| Crystal | Symmetry | Case | Method | Volume [Å³ per atom] | measured |
|---|---|---|---|---|---|
| WCrP2Cl2 | P-6m2, no. 187 | - | rev-vdW-DF2 | 16 | - |
| GeS | Fm-3m, no. 225 | - | r²SCAN+rVV10 | 19 | GeS (Pnma): volume = 20.48 Å³/atom (diffraction) |
| AlPO4 | I-4, no. 82 | - | r2SCAN | 15 | volume = 12.94 Å³/atom (diffraction) |
| Li2Ga2SSe3 | P3m1 | - | PBE+D3(BJ) | 19 | - |
| TiSe2 | P42/nmc | at 2 GPa | MACE-MPA-0 (machine-learned potential) | 20 | TiSe2 (P-3m1) at ambient pressure: volume = 21.60 Å³/atom (diffraction) |
| CrTaO4 | I41md | +2.4% biaxial strain in the (110) plane | PBEsol | 11 | - |
| Mg2CdZnO4 | Imm2, no. 44 | - | PBE | 11 | - |
| ordered AlAs0.5Sb0.5 | Cm, no. 8 | - | PBE | 27 | - |